DFT results

According to HSE, Cs2MnCl6 (cesium manganese chloride) (space group Fm-3m) has an atomic volume of 31.7 Å^3/atom. According to r²SCAN, Hf2PdSi2 (hafnium palladium silicide) (space group Immm) has an atomic volume of 16.5 Å^3/atom. As measured, LiIO3 (P63) has a volume of 13.44 Å³/atom (diffraction). At the SevenNet-0 (machine-learned potential) level, hexagonal LiIO3 shows an atomic volume of 13.9 Å^3/atom. At the GGA-PBEsol level, Mg6Sn2O (magnesium tin oxide) (space group P-3m1) shows an atomic volume of 19.0 Å^3/atom. In experiments on TaSe2 (P63/mmc), the volume is 21.67 Å³/atom (diffraction). At the DFT-LDA level, 1T-TaSe2 shows an atomic volume of 20.4 Å^3/atom. According to HSE, Mn2Fe4GeGa (space group Amm2) (remark: doubtful) has an atomic volume of 14.0 Å^3/atom. At the r²SCAN level, ordered Hf0.5Ti1.5NiSi2 (space group Amm2) shows an atomic volume of 14.2 Å^3/atom. According to MACE-MPA-0 (machine-learned potential), Mg2Zn4GeO8 (space group I4/mmm) has an atomic volume of 10.6 Å^3/atom. According to r²SCAN, NbCo2Ni2Ag (space group Imm2) (remark: doubtful) has an atomic volume of 12.6 Å^3/atom. According to GGA-PBEsol, Nb4GeC2Sb (space group P-6m2) has an atomic volume of 14.8 Å^3/atom. At the MACE-MPA-0 (machine-learned potential) level, intermetallic CoPt3Cu5 (space group Fmm2) shows an atomic volume of 13.3 Å^3/atom. According to HSE, intermetallic RhPd8 (space group I4/mmm) has an atomic volume of 14.7 Å^3/atom. According to r²SCAN, AlGe2Sb (space group I-42d) has an atomic volume of 26.4 Å^3/atom. According to PET-OMat-S (machine-learned potential), intermetallic Rh2Pt (space group Pnma) has an atomic volume of 14.5 Å^3/atom. According to GGA-PBEsol, ordered Hf0.5Zr0.5Sb0.5As0.5 (space group P-3m1) has an atomic volume of 21.4 Å^3/atom. At the PET-OMat-S (machine-learned potential) level, intermetallic BaCaPt (space group P4/nmm) shows an atomic volume of 31.9 Å^3/atom.